{"compound": "B₂GaN₂P", "space_group": "I4̄m2", "method": "PBEsol+D3", "cell volume per atom [Å^3/atom]": 9.6}
{"compound": "HfIrYZn", "space_group": "F4̄3m", "method": "HSE06", "ΔE_f [eV/atom]": -0.58}
{"compound": "CaIn₂O₄", "space_group": "Fd3̄m", "method": "r2SCAN+rVV10", "electron effective mass m* [m_e]": 0.31}
{"compound": "CaLi2S2", "space_group": "P-3m1", "method": "mBEEF", "theoretical electronic band gap [eV]": 4.13}
{"compound": "BaO₃Pd", "space_group": "P6₃22", "method": "SCAN+rVV10", "cell volume per atom [Å^3/atom]": 16.8}
{"compound": "GeO₈Zr₃", "space_group": "Pmmm", "method": "SevenNet-0 (machine-learned potential)", "cell volume per atom [Å^3/atom]": 12.5, "expt.": "GeO8Zr3 (I-42m): volume 10.91 Å³/atom (diffraction)"}
{"compound": "CFO₃RbSr", "space_group": "P6̄m2", "system": "-1% (101̄0) biaxial strain", "method": "r2SCAN+D3(BJ)-ATM", "remark": "without LO-TO splitting", "maximum zone-center phonon frequency (no LO-TO splitting) [cm-1]": 1455}
{"compound": "CrMn₃Mo₂", "space_group": "R3̄m", "system": "-0.5% (0001) biaxial strain", "method": "r2SCAN", "lowest zone-center optical phonon frequency (negative if imaginary) [cm-1]": 134.2}
{"compound": "CaSnO2", "space_group": "Pmmn", "method": "SevenNet-0 (machine-learned potential)", "B_0 [GPa]": 29}
{"compound": "MnP₂RhSr", "space_group": "I4̄m2", "method": "r2SCAN", "remark": "without LO-TO splitting", "maximum zone-center phonon frequency (no LO-TO splitting) [cm-1]": 397}
{"compound": "CdHg₂S₄Zn", "space_group": "I4̄", "method": "optB88-vdW", "Hill shear modulus [GPa]": 16.48, "Hill Young's modulus E_H [GPa]": 45.07, "ω_max(Γ) of the simulation cell [cm-1]": 287.9, "formation energy referenced to the I4̄2d phases of CdHgS₂ and ZnHgS₂ [meV per atom]": 2.549, "polycrystalline Poisson's ratio ν (Hill average)": 0.368, "longitudinal wave velocity of the polycrystalline aggregate [km s⁻¹]": 3.667}
{"compound": "C₄CaN₄PbS₄", "space_group": "C2", "method": "r2SCAN", "cell volume per atom [Å^3/atom]": 18.2}
{"compound": "AuPd₂SbSn", "space_group": "P3m1", "method": "MACE-MPA-0 (machine-learned potential)", "cell volume per atom [Å^3/atom]": 20.3}
{"compound": "SnBi4O7", "space_group": "P-3m1", "method": "r2SCAN+rVV10", "density [g/cm³]": 8.948, "mean nearest-neighbour distance [angstrom]": 2.357, "a-axis length [angstrom]": 3.620, "c [angstrom]": 17.45, "average distance from the O site to its first coordination shell [angstrom]": 2.462}
{"compound": "AuHfNbTi", "space_group": "P4mm", "method": "vdW-DF3-opt1", "theoretical electronic band gap [eV]": 0.00}
{"compound": "MgHg2Zn3Te6", "space_group": "P3m1", "system": "-3.6% uniaxial strain along [0001]", "method": "PET-OMAD-S+D3(BJ) (machine-learned potential)", "cell volume per atom [Å^3/atom]": 29.4}
{"compound": "Hf₃S₅Te₃Zr", "space_group": "P3m1", "method": "r2SCAN+D3(BJ)", "cell volume per atom [Å^3/atom]": 25.4}
{"compound": "Ni2Ag5", "space_group": "C2/m", "method": "r2SCAN+rVV10", "ΔE_f [eV/atom]": 0.22}
{"compound": "Ba₂LaO₆Ru", "space_group": "R3̄", "system": "+1% uniaxial strain parallel to [0001]", "method": "mBJ", "remark": "not the ground state", "largest local magnetic moment (spin contribution) [Bohr magnetons]": 2.115, "expt.": "unstrained Ba2LaO6Ru (P-1): ordered moment 1.96 μB (powder, for Ru, neutron diffraction)"}
{"compound": "Ta2NiIrPt2Zn2", "space_group": "C222", "system": "-1.6% biaxial strain in the (001) plane", "method": "PBEsol", "remark": "without LO-TO splitting", "maximum zone-center phonon frequency (no LO-TO splitting) [cm-1]": 241}
{"compound": "LuZnAsO", "space_group": "P4/nmm", "method": "r2SCAN", "ΔE_f [eV/atom]": -1.97}
{"compound": "CaRuRhAs2", "space_group": "I-4m2", "method": "vdW-DF2", "remark": "doubtful: it relaxed to a cell whose proportions differ from the given one's by over 8%", "cell volume per atom [Å^3/atom]": 20.8}
{"compound": "GeNiPtSi", "space_group": "Pmc2₁", "method": "SevenNet-0 (machine-learned potential)", "Hill shear modulus [GPa]": 32.75, "Hill Young's modulus E_H [GPa]": 91.27, "polycrystalline Poisson's ratio ν (Hill average)": 0.393, "longitudinal wave velocity of the polycrystalline aggregate [km s⁻¹]": 4.282, "transverse sound velocity v_t of the polycrystalline aggregate [km s⁻¹]": 1.796, "θ_D from the mean sound velocity [K]": 248.0}
{"compound": "Cd3Zn3S2Te4", "space_group": "P3m1", "method": "CAM-B3LYP", "B_0 [GPa]": 50}